clinopyroxene magnesium metagermanate [C2/c]; HSE06 hybrid DFT; calculated least direct gap 4.75 eV; vs observed: MgGeO3 (Pbca): optical gap 5.68 eV (polycrystal, 295 K, diffuse reflectance)
hexagonal Ca4Ga3Si5 [P-6m2]; r²SCAN, from the optical spectrum; plasma energy of the free electrons 3.94 eV
tetragonal Ba2ZrTe2S2 [I4/mmm]; r²SCAN+rVV10; net magnetic moment 0.0 μB/atom
monoclinic ThTeSeI2 [C2/m]; r2SCAN meta-GGA; mean electron effective mass 0.81 m_e
orthorhombic NaBa3SiSb [Pmn21]; r²SCAN+rVV10 with independent particles and G0W0's gap, where absorption reaches 1 per μm; photon energy at which absorption reaches 1 per μm 0.69 eV
Cu2GaAlS4 [I-4], temperature: 300; r2SCAN meta-GGA; lattice thermal conductivity in its best direction at 300 K by the Boltzmann equation in r2SCAN 8.41 W/(m K); mean lattice thermal conductivity with one isotope of each element at 300 K by the Boltzmann equation in r2SCAN 8.31 W/(m K); share of the heat-carrying phonons' scattering that is by four-phonon collisions at 300 K by the Boltzmann equation in r2SCAN 13 %; free path beyond which half of the heat is carried at 300 K by the Boltzmann equation in r2SCAN 297.4 nm
orthorhombic SnBrF [Cmce]; r²SCAN+rVV10; calculated least direct gap 3.15 eV
hexagonal sodium tin trifluoride [P63mc]; HSE06 hybrid DFT; calculated band gap 5.3 eV
monoclinic SrTiSiO5 [C2/c]; r2SCAN meta-GGA (remark: without LO-TO splitting); highest zone-center phonon frequency 986 cm-1
orthorhombic Nb2S2IBr [Imm2]; r²SCAN+rVV10; net magnetic moment 0.0 μB/atom
hexagonal Ti5CuSb3 [P63/mcm]; r2SCAN meta-GGA; net magnetic moment 0.0 μB/atom
huntite-type HoGa3(BO3)4; r2SCAN meta-GGA; volume 10 Å³/atom
monoclinic WO2(SO4) [Pc]; r2SCAN meta-GGA; electronic permittivity 3.49
hexagonal La2AuPaO6 [P63/mmc], temperature: 300; Boltzmann equation in PET-MAD, on a structure that the potential relaxed and DFT didn't; share of the lattice thermal conductivity that is tunnelling between modes at 300 K by the Boltzmann equation in a learned potential 6 %; share of the heat-carrying phonons' scattering that is by four-phonon collisions at 300 K by the Boltzmann equation in a learned potential 8 %; free path beyond which half of the heat is carried at 300 K by the Boltzmann equation in a learned potential 51.7 nm
orthorhombic AuICl2 [C2221]; PET-MAD, harmonic (on a structure that the potential relaxed and DFT didn't); lowest optical phonon at Γ (negative if imaginary) by a learned potential 13 cm⁻¹; highest phonon at Γ without the LO shift by a learned potential 342 cm⁻¹; lowest phonon among the waves that double the cell (negative if imaginary) by a learned potential -14 cm⁻¹; most imaginary phonon (negative, or 0 if there is none) by a learned potential -14 cm⁻¹; top of the phonon spectrum by a learned potential 344 cm⁻¹
orthorhombic zinc imide [Pca21]; r2SCAN meta-GGA; hole mass in the heaviest direction 14.96 mₑ; holes' distance to the next band at their edge 0.12 eV; electrons' least distance to the next band, among the states near their edge 2.45 eV; holes' least distance to the next band, among the states near their edge 0.06 eV; mean electron mass within the layers in r2SCAN 0.16 mₑ
cubic Y3Sb5O12 [I-43m]; the Bethe-Salpeter equation (on r²SCAN's bands); binding energy of the lowest singlet exciton by the Bethe-Salpeter equation 0.619 eV; height of the first bright exciton above the lowest singlet 0.000 meV; separation of the lowest singlet from the first that isn't dark 0.000 meV; total oscillator strength of the first bright exciton 5.04 per nm³; best-polarised oscillator strength of the first bright exciton 5.0 per nm³; height of the lowest singlet exciton above the lowest triplet 184.5 meV
Au2BeGaPb [P4/nmm]; anisotropic Eliashberg theory in PBEsol; superconducting temperature by anisotropic Eliashberg theory 4.7 K
orthorhombic calcium hafnium sulfide [Pnma]; r²SCAN+rVV10; density-of-states mass of the electrons 0.62 mₑ; electron mass in the lightest direction 0.28 mₑ; electron mass in the heaviest direction 1.25 mₑ; electrons' distance to the next band at their edge 0.33 eV; density-of-states mass of the holes 0.89 mₑ; hole mass in the lightest direction 0.42 mₑ
tetragonal PtPb2 [I4/mcm]; r2SCAN meta-GGA; volume 24 Å³/atom
orthorhombic RbNaCuI3 [Cmcm]; r2SCAN meta-GGA; electronic permittivity 3.64
orthorhombic zirconium nitride bromide [Pmmn]; r²SCAN+rVV10; formation energy -1.9 eV/atom
orthorhombic LiCl3 [Pnma]; r2SCAN meta-GGA; formation energy -1.0 eV/atom
cubic Ba2ZnTeO6 [Fm-3m]; r²SCAN+rVV10; formation energy -2.3 eV/atom
NaCu2S2 [Pnnm]; r²SCAN+rVV10, for the best-conducting or the mean polarisation; energy of the lowest plasmon for the best-conducting or the mean polarisation 2.07 eV
ICl [P21/c]; r²SCAN+rVV10, averaged at 300 K; mean hole mass 3.14 mₑ
BaAl2O4 [R3]; HSE06 hybrid DFT; calculated band gap 5.7 eV; vs observed: BaAl2O4 (P63): optical gap 6.5 eV (roughly, at 10 K, by ultraviolet excitation spectroscopy, on a powder)
monoclinic CaAl2ThO6 [P21/m], temperature: 300; Boltzmann equation in PET-MAD, on a structure that the potential relaxed and DFT didn't; share of the lattice thermal conductivity that is tunnelling between modes at 300 K by the Boltzmann equation in a learned potential 16 %; share of the heat-carrying phonons' scattering that is by four-phonon collisions at 300 K by the Boltzmann equation in a learned potential 6 %; free path beyond which half of the heat is carried at 300 K by the Boltzmann equation in a learned potential 3.3 nm
YRh3C [Pm-3m]; r2SCAN meta-GGA; bulk modulus 213 GPa
triclinic CsZrBrCl6 [P-1]; r²SCAN+rVV10; density 3.20 g/cm³; cohesive energy 3.56 eV/atom
Heusler Rh2MnSn [Fm-3m]; phonons alone in PBEsol, with the spins held in order, at 300 K; phonon-limited resistivity at 300 K 14.16 μΩ cm; phonon-limited mean free path of electrons at 300 K 13.2 nm
monoclinic Zn3Te4 [C2]; r²SCAN+rVV10; volume 29 Å³/atom